First-principles data

Zn₃SiGe₂P₆ [C2]
functional: r2SCAN
hole effective mass m_h* harmonically averaged over directions: 0.233 m₀
arithmetic mean of the Voigt and Reuss shear moduli: 56.27 GPa
VRH Young's modulus: 139.1 GPa
enthalpy of mixing ΔH_mix from the P4̄m2 end members ZnGeP₂ and ZnSiP₂: -0.524 meV/atom
ν_VRH: 0.236
aggregate compressional wave velocity V_P: 6.433 km s⁻¹

Nb₆AsPS₁₂ [Pm]
functional: PBEsol
DOS within ~0.4 eV of E_F: 0.437 states/eV per atom

barium lead chromium oxide BaPbCr₂O₈ [I4̄]
functional: PBEsol
electron effective mass m*: 1.71 m₀

Au-Cu compound Au₅Cu [P6̄2m], Zn(Au) (next to 9 Au and 3 Cu), substituted fraction x = 1/30
functional: PBEsol
remark: doubtful
substitution energy: -0.65 eV

calcium nickel nitride CaNiN [P4₂/mmc], Pd(Ni), 12.5% Pd-doped
functional: r2SCAN
cell parameter a: 3.569 angstrom
c-axis lattice parameter: 6.992 angstrom
mean dopant–neighbour distance over the 2 closest atoms: 1.912 angstrom
relative change in volume per atom: 1.869 %

strontium tantalum oxide Sr₂TaO₄ [I4/mmm]
functional: MACE-MPA-0 (machine-learned potential)
second-order elastic constant C44: 43.84 GPa
ν_VRH: 0.315
aggregate compressional wave velocity V_P: 5.438 km s⁻¹
speed of sound (shear waves, polycrystal): 2.826 km s⁻¹
θ_D^el: 383.5 K

SmB₂C₂ [P4/mbm]
functional: PBEsol
magnetization M: 1.12 μB per atom

Zr₄SiC₂ [P2₁/m]
functional: LDA
DOS within ~0.4 eV of E_F: 0.506 states/eV per atom

sodium silver indium chloride NaAg₂InCl₆ [R3]
functional: HSE06
theoretical width of the largest electronic gap close to E_F: 3.514 eV
theoretical HOMO-LUMO gap: 3.514 eV

post-perovskite MgGeO₃ [Cmcm]
functional: HSE06
theoretical bandgap: 4.81 eV
expt.: MgGeO3 (Pbca): optical gap = 5.68 eV (polycrystal, 295 K, diffuse reflectance)

lanthanum vanadium nitride La₃V₂N₆ [I4/mmm]
functional: PBEsol
V/N: 13.5 Å3/atom
expt.: volume = 14.01 Å³/atom (diffraction)

Hf2CrB6 [P6/mmm], (10-10) surface, 4.6 Å film
functional: HSE06
DOS within ~0.2 eV of E_F: 0.245 states/eV per atom
spin polarisation in the vicinity of the Fermi level: -8.41 %
maximum local spin moment: 2.347 Bohr magnetons